DFT results

When L12 Pt3Ag is calculated with optB86b-vdW, the volume is 15.7 Å³/atom. Experimentally, it has a volume of 14.83 Å³/atom (diffraction). We ran r2SCAN+SOC on full-Heusler YPd2Sn (10 GPa) and found that its volume is 17.9 Å³/atom. Experiment gives YPd2Sn (Fm-3m) at ambient pressure a volume of 18.96 Å³/atom (diffraction). We ran AM05 on In3GaP3Sb (space group Pm) and found that its volume is 26.3 Å³/atom. When YInCO (space group P63mc, No. 186) is calculated with TPSSh, the volume is 15.7 Å³/atom. We ran AM05 on RbNa2As (space group Fm-3m, No. 225) and found that its volume is 26.8 Å³/atom. We ran SevenNet-l3i5 (machine-learned potential) on Zn3CdTe4 (space group Amm2, No. 38) and found that its volume is 32.9 Å³/atom. We ran r2SCAN on Ti2C (space group P42/mnm) and found that its volume is 13.1 Å³/atom. When MgZn3Se3Te (space group P3m1, No. 156) (ε_biax = +1% in the (11-20) plane) is calculated with PBEsol, the volume is 25.0 Å³/atom. When WMoRu3Rh3 (space group Amm2, No. 38) is calculated with PET-OMAD-S (machine-learned potential), the volume is 13.8 Å³/atom. When La2NiAg (space group P4/mmm, No. 123) is calculated with r2SCAN, the volume is 24.8 Å³/atom. When Na2Ta2SeS3 (space group P3m1, No. 156) is calculated with r2SCAN, the volume is 18.3 Å³/atom. We ran AM05 on BaPtGa3 (space group I4mm) and found that its volume is 21.3 Å³/atom. When Rb4IrO4 (space group C2/m, No. 12) is calculated with LDA, the volume is 19.6 Å³/atom. We ran PBEsol on Ta2W5 (space group I4/mmm, No. 139) and found that its volume is 16.2 Å³/atom. We ran r2SCAN on wurtzite AlN (space group P63mc) and found that its volume is 10.4 Å³/atom. When it is measured, the volume is 10.43 Å³/atom (diffraction). When Ti2MoC (space group C2/m) is calculated with HISS, the volume is 12.9 Å³/atom. When LaNi2Al3 (space group P6/mmm) is calculated with PBEsol, the volume is 16.5 Å³/atom. Measurements on LaNi2Al3 (Cmcm) find a volume of 17.06 Å³/atom (diffraction). We ran r2SCAN on FrRb2Ag3As2 (space group R-3m, No. 166) and found that its volume is 31.3 Å³/atom. We ran r2SCAN on Ru3IrGeSi3 (space group R3, No. 146) and found that its volume is 13.5 Å³/atom. When AcLuO2Se (space group C2/m, No. 12) is calculated with MACE-MPA-0+D3(BJ) (machine-learned potential), the volume is 18.9 Å³/atom. We ran r2SCAN on Ba2NiCd (space group R3m, No. 160) and found that its volume is 39.4 Å³/atom. We ran HISS on KLiCu2Br4 (space group I222, No. 23) (+0.5% uniaxial strain parallel to [010]) and found that its volume is 28.7 Å³/atom. When Mg2HfTiO6 (space group R3, No. 146) is calculated with PBEsol, the volume is 10.7 Å³/atom. When MgHgZn2Te3Se (space group Cm, No. 8) is calculated with PBEsol, the volume is 29.2 Å³/atom.